{"compound": "Sr2AlRu2VO10", "space_group": "C2", "method": "DFT (r2SCAN)", "volume [Å^3/atom]": 12.9}
{"compound": "intermetallic CaYPt2", "space_group": "Cmcm", "method": "revTPSS", "volume [Å^3/atom]": 22.4}
{"compound": "intermetallic Co2Zn3", "space_group": "I4/mmm", "method": "r²SCAN+rVV10", "volume [Å^3/atom]": 12.3}
{"compound": "CaMgO2 (calcium magnesium dioxide)", "space_group": "P4/mmm", "method": "DFT (r2SCAN)", "volume [Å^3/atom]": 12.4}
{"compound": "TiTa2V2C4As", "space_group": "P6_3/mmc", "method": "DFT (PBEsol)", "volume [Å^3/atom]": 11.0}
{"compound": "Lu2NiO4", "space_group": "Pbca", "method": "r²SCAN+U", "volume [Å^3/atom]": 11.7}
{"compound": "beryllium platinum selenide BePtSe3", "space_group": "Cmcm", "method": "r²SCAN+rVV10", "volume [Å^3/atom]": 21.5}
{"compound": "indium vanadium oxide InVO3", "space_group": "Pm-3m", "method": "DFT (r2SCAN)", "volume [Å^3/atom]": 11.1}
{"compound": "scandium gallium arsenide ScGa5As", "space_group": "Pmmm", "method": "DFT (r2SCAN)", "volume [Å^3/atom]": 20.5}
{"compound": "Bi2O3 (bismuth sesquioxide)", "space_group": "R-3", "method": "DFT (r2SCAN)", "volume [Å^3/atom]": 31.9, "experiment": "Bi2O3 (P-421c): volume 16.88 Å³/atom (diffraction)"}
{"compound": "CoWO3(SeO4)", "space_group": "P-1", "method": "r²SCAN+U+rVV10", "volume [Å^3/atom]": 14.3}
{"compound": "GaTc3O12", "space_group": "R3", "system": "no spin", "method": "DFT (r2SCAN)", "volume [Å^3/atom]": 12.2}
{"compound": "bismuth aluminum oxide BiAlO3", "space_group": "Pna2_1", "system": "without spin polarization", "method": "DFT (r2SCAN)", "volume [Å^3/atom]": 15.0}
{"compound": "lanthanum tantalum technetium oxide LaTaTcO6", "space_group": "P1", "method": "DFT (r2SCAN)", "volume [Å^3/atom]": 13.3}
{"compound": "titanium tantalum nitride TiTa3N6", "space_group": "Cmm2", "method": "DFT (r2SCAN)", "volume [Å^3/atom]": 10.1}
{"compound": "mercury indium selenide Hg2In2Se3", "space_group": "R-3m", "method": "r²SCAN+rVV10", "volume [Å^3/atom]": 24.9}
{"compound": "manganese carbide Mn7C3", "space_group": "P6_3mc", "method": "DFT (r2SCAN)", "volume [Å^3/atom]": 9.8, "experiment": "Mn7C3 (Pnma): volume 9.47 Å³/atom (diffraction)"}
{"compound": "Ti9C2O4", "space_group": "P-3c1", "method": "DFT (r2SCAN)", "volume [Å^3/atom]": 11.3}
{"compound": "yttrium carbide Y9C", "space_group": "P6_3/mmc", "method": "DFT (r2SCAN)", "volume [Å^3/atom]": 30.5}
{"compound": "iridium platinum indium antimonide IrPtInSb", "space_group": "Pmn2_1", "method": "DFT (r2SCAN)", "volume [Å^3/atom]": 19.9}
{"compound": "Mn2CoGa", "space_group": "Imm2", "method": "DFT (r2SCAN)", "volume [Å^3/atom]": 13.2}
{"compound": "aluminum nitride Al5N4", "space_group": "Cm", "method": "DFT (r2SCAN)", "volume [Å^3/atom]": 11.2}
{"compound": "ZrTi2Nb", "space_group": "Pbcm", "method": "DFT (r2SCAN)", "volume [Å^3/atom]": 19.0}
{"compound": "BeO (beryllium monoxide)", "space_group": "Pa-3", "method": "DFT (r2SCAN)", "volume [Å^3/atom]": 6.8, "experiment": "BeO (P63mc): volume 6.90 Å³/atom (diffraction)"}
{"compound": "Mg2Mn3Ga", "space_group": "R-3m", "method": "DFT (r2SCAN)", "volume [Å^3/atom]": 17.1}
{"compound": "LiBa4AlMo2O12", "space_group": "Fd-3m", "method": "DFT (r2SCAN)", "volume [Å^3/atom]": 12.9}
{"compound": "intermetallic Cr3MnAl2", "space_group": "P4mm", "method": "DFT (PBEsol)", "volume [Å^3/atom]": 11.9}
{"compound": "Bi4O2(SO4)S3", "space_group": "P-1", "method": "r²SCAN+rVV10", "volume [Å^3/atom]": 20.3}
{"compound": "intermetallic Mg3Au2Al5", "space_group": "C2", "method": "DFT (r2SCAN)", "volume [Å^3/atom]": 18.3}
{"compound": "hafnium molybdenum oxide Hf2MoO7", "space_group": "P2_1/c", "method": "r²SCAN+rVV10", "volume [Å^3/atom]": 11.7}
{"compound": "YBiO", "space_group": "P4/nmm", "method": "r²SCAN+rVV10", "volume [Å^3/atom]": 21.3}
{"compound": "ScIn3O3", "space_group": "P3", "method": "DFT (r2SCAN)", "volume [Å^3/atom]": 16.4}